[PBE+D3(BJ)] rock-salt InN (space group Fm-3m): total density of states (TDOS) at EF = 0.007 states/eV per atom
[LDA] ordered VSSe₀.₅Te₀.₅ (space group P3m1) (remark: doubtful: it includes the strain energy of another functional's geometry): ΔHf = -0.9 eV atom⁻¹
[PBEsol] α-cristobalite germania (space group P4₁2₁2): theoretical E_gap = 3.1 eV; vs lab value: GeO2 (amorphous): optical gap 5.6 eV (absorption edge, fused glass)
[PBE] HfMoTi₂O₈ (space group P2) (remark: doubtful: the average over energy may be far from the value at the Fermi level itself, and can even change the other way): degree of spin polarisation around EF = 69.11 %
[LDA] Al₂NP (space group P-6m2): volume = 19 Å³/atom
[MACE-MPA-0 (machine-learned potential)] ordered Sc₀.₅Al₀.₅N (space group P4/mmm), ε_biax = -1.6% in the (110) plane (remark: without LO-TO splitting): ω_max(Γ) = 591 cm-1
[PBE+D3(BJ)] CuIn (space group R-3m): ΔHf = 0.2 eV atom⁻¹
[CHGNet 0.3.0 (machine-learned potential)] TaB (space group Fm-3m) (remark: without LO-TO splitting): ω_max(Γ) = 366 cm-1
[MACE-MPA-0 (machine-learned potential)] Ge₃Sb₄ (space group P31c): volume = 32 Å³/atom
[r²SCAN+rVV10] YAlO3 (space group R-3c), at 2.5 GPa: volume = 10 Å³/atom; vs lab value: YAlO3 (P63/mmc) at ambient pressure: volume 12.34 Å³/atom (diffraction)
[HSE06@PBE] cadmium chloride (space group R-3m): theoretical E_gap = 4.7 eV; vs lab value: band gap 6.4 eV (single crystal, near-normal-incidence reflectance)
[HSE06] AlB₃N₄ (space group Pmm2): theoretical E_gap = 3.9 eV
[PET-OMAD-S (machine-learned potential)] Ba2TiSnO6 (space group Fm-3m), +1.5% biaxial strain in the (110) plane: energy relative to the unstrained structure = 5.910 meV atom⁻¹, mean in-plane stress (negative in compression) = 4.614 GPa
[LAK] La2FeCoO6 (space group C2/m): theoretical E_gap = 0.0 eV
[PBE] MoReS4, sheet, +2.4% biaxial strain in its plane: N(E) within ~0.2 eV of EF = 0.558 states/eV per atom, energy relative to the unstrained structure = 7.381 meV atom⁻¹, mean normal membrane stress (tension positive) = 1.423 N/m
[WC] C15 ScAl2 (space group Fd-3m), +4.5% biaxial strain in the (001) plane: lowest optical phonon frequency at Γ (imaginary shown as negative) = 129.8 cm-1